1T-zirconium(IV) selenide, at the lattice parameters of SnSe₂ by LDA (remark: without LO-TO splitting) -> top zone-centre optical mode 238 cm⁻¹
hexagonal CdS (cadmium monosulfide) in P6₃/mmc by PBEsol (remark: without LO-TO splitting) -> top zone-centre optical mode 264 cm⁻¹; vs experiment: CdS (F-43m): highest zone-centre phonon = 246 cm⁻¹ (film, 4.1 nm, 100 K, in situ resonant Raman)